Calculated properties

* orthorhombic CuNCO [Cmcm]: HSE06+D3 (remark: doubtful: two programs disagree under rVV10) mean atomic volume 13.2 Å³/atom
* cubic PbV3 [Pm-3n], constrained to the V3Pt lattice: PBEsol (remark: without LO-TO splitting) maximum zone-center phonon frequency (no LO-TO splitting) 309 1/cm
* orthorhombic CdPb3Te3S [Pmmm]: SevenNet-l3i5 (machine-learned potential) G_Hill 20.45 GPa, Hill Young's modulus E_H 52.80 GPa, highest Γ-point phonon frequency of the simulation cell 174.0 1/cm, Poisson's ratio (Hill) 0.291, polycrystalline longitudinal sound velocity 3.033 km/s, transverse elastic wave velocity in the polycrystal 1.647 km/s
* orthorhombic PdWHf2 [Cmmm]: PBEsol mean atomic volume 17.8 Å³/atom
* AsP3Te6 [Cm]: r2SCAN+D3(BJ) (remark: doubtful: the gap is so narrow that the bands may be inverted) electron band mass 0.20 m_0
* rhombohedral H4GeNCl3 [R3], P = 0.5 GPa: PBEsol+D3(BJ) mean atomic volume 16.2 Å³/atom
* TiPdAs [P-62m]: TPSS magnetization M 0.19 μ_B/atom
* monoclinic Nb2Li4TlKS8 [Pm]: PBE0 calculated direct band gap 4.195 eV
* cubic ordered MgS0.25Se0.75 [Pm-3m]: r2SCAN lowest zone-centre optic mode frequency (negative when imaginary) 81.55 1/cm
* InGa5P4As2 [P1]: PET-OMat-S (machine-learned potential) G_Hill 41.17 GPa, Hill Young's modulus E_H 102.2 GPa, Poisson's ratio (Hill) 0.242, empirical Vickers hardness estimate 6.216 GPa, polycrystalline longitudinal sound velocity 5.184 km/s, transverse elastic wave velocity in the polycrystal 3.025 km/s
* In3AlP4 [R3m], +2.25% shear strain between [11-20] and [0001]: DD-PBE0 calculated direct band gap 1.711 eV; vs experiment: In3AlP4 (alloy, P63mc): band gap = 2.05 eV (nanostructure, 300 K, cathodoluminescence)
* monoclinic Ga2S3, (001) biaxial strain, ε = +2.4%: r2SCAN strain energy 5.229 meV/atom, direction-averaged in-plane stress σ_ip (positive for tension) 1.480 GPa
* tetragonal Al3PtCo2 [P4/mmm]: HSE06 C33 306.4 GPa, C44 116.6 GPa, Poisson's ratio (Hill) 0.255, polycrystalline longitudinal sound velocity 6.368 km/s, transverse elastic wave velocity in the polycrystal 3.654 km/s, θ_D^el 524.9 K
* cubic Si3As4 [P-43m]: PET-OMAD-S (machine-learned potential) direction-averaged lattice contribution to the thermal conductivity at 300 K 15.48 W m-1 K-1, average κ_L at 300 K (isotopically pure) 15.68 W m-1 K-1
* ZrMo2O8 [C2/c], -1% uniaxial strain along [100]: HSE06 calculated direct band gap 4.457 eV
* monoclinic TiPb2F8 [C2/m]: rVV10 mean atomic volume 16.2 Å³/atom
* cubic Cu4AgTa [F-43m]: HSE06 mean atomic volume 13.4 Å³/atom
* alpha-Ge3N4, +2.4% strain applied along the [11-20] axis: PBEsol (remark: without LO-TO splitting) maximum zone-center phonon frequency (no LO-TO splitting) 870 1/cm; vs experiment: unstrained Ge3N4 (Fd-3m): highest zone-centre phonon = 854 cm⁻¹ (polycrystal, Raman)
* orthorhombic Ag4CaP2 [Cmmm]: r2SCAN mean atomic volume 18.4 Å³/atom
* orthorhombic ordered Sn0.1Ge0.3Si0.6 [Imm2], (100) biaxial strain, ε = +3%: LDA mean atomic volume 22.3 Å³/atom
* rock-salt SrO [Fm-3m], (001) biaxial strain, ε = -1.6%: LDA mean atomic volume 15.9 Å³/atom; vs experiment: unstrained SrO (Fm-3m): volume = 14.99 Å³/atom (diffraction)
* monoclinic GaAlZn2P2O2 [Pc]: r2SCAN directionally averaged hole effective mass (harmonic mean) 0.909 m_0, highest Γ-point phonon frequency of the simulation cell 641.0 1/cm, ΔE_mix vs. Pca21 ZnGaPO and Pca21 ZnAlPO 0.193 meV/atom
* cubic MgO [Fm-3m]: LDA calculated E_gap 5.04 eV; vs experiment: band gap = 8.0 eV (probably optical gap)
* tetragonal Hg4SSe2Te [P-4m2]: PBEsol lowest zone-centre optic mode frequency (negative when imaginary) 14.26 1/cm, average κ_L at 300 K (isotopically pure) 0.751 W m-1 K-1
* rhombohedral Zr3N2 [R-3m]: PBEsol density of states within about 0.2 eV of the Fermi energy 0.553 states/eV per atom
* cubic NbGaBa2O6 [Fm-3m]: LDA (remark: doubtful) electron band mass 1.48 m_0
* tetragonal Bi2O2ClBr [P4mm]: MACE-MPA-0 (machine-learned potential) (remark: doubtful: it relaxed to a cell whose proportions differ from the given one's by over 8%) mean atomic volume 22.9 Å³/atom
* monoclinic BiSb3SSeTe4 [Cm]: HSE06+D3(BJ) calculated E_gap 0.86 eV
* CuGaGe [P4/nmm]: PBEsol bulk resistivity at room temperature 14.2 uOhm cm
* trigonal InScYN3 [P3m1], (10-10) biaxial strain, ε = -2.25%: LAK calculated direct band gap 2.510 eV
* tetragonal GaRh2CaSi [I4mm]: rMS-RPBEl E_f -0.84 eV/atom
* cubic GaCuPtMg [F-43m]: PBEsol mean atomic volume 14.4 Å³/atom